First-principles data

With PBEsol, we obtain for a neutral As monovacancy (site 5 of 5) in trigonal In$_{5}$AlAs$_{5}$Sb (P3m1) (36-atom simulation cell) a theoretical energy gap between occupied and unoccupied states of 0.000 eV.
With r2SCAN, we obtain for a neutral F self-interstitial in monoclinic SrCrF$_{5}$ (C2/c) (28-atom simulation cell) a net spin magnetic moment per cell of 11 μB and a largest local magnetic moment (spin contribution) of 2.491 μB.
Calculations on the (110) surface of Ca2AgN (Cmcm) (10.4 Å film) with PBEsol yield an E$_{surf}$ of 1.0 J/m^2.
Calculations on a Sb substitutional on Sn (next to 3 Ge and 1 Sn) in monoclinic Sn$_{3}$Ge$_{5}$Si$_{4}$ (Cm) (1-in-9 replacement) with r2SCAN yield a theoretical energy gap between occupied and unoccupied states of 0.000 eV.
Calculations on the orthorhombic titanium monosilicide (100) surface (Cmmm) (16.2 Å thick) with r2SCAN yield a mean nearest-neighbor separation of 2.624 Å, an extent of the slab's atomic coordinates along the surface normal of 14.61 Å and a shortest interatomic distance d$_{min}$ of 2.600 Å.
With HISS, we obtain for monoclinic CaLa$_{3}$Ti$_{4}$O$_{12}$ (Pm) a density of states within about 0.4 eV of the Fermi energy of 0.277 states/eV per atom.
Calculations on orthorhombic LaCuS$_{2}$ (Pnma) with SevenNet-l3i5 (machine-learned potential) yield a volume per atom of 24 Å³ per atom. In the lab, LaCuS2 (P21/c) shows a volume of 20.86 Å³/atom (diffraction).
With PBEsol, we obtain for tetragonal TiV$_{3}$Ru$_{8}$Ni$_{4}$ (I4/mmm) a polycrystalline longitudinal sound velocity of 6.677 km s⁻¹, a transverse acoustic velocity v$_{T}$ in polycrystalline form of 3.638 km s⁻¹ and a Debye temperature from elastic wave velocities of 520.0 K.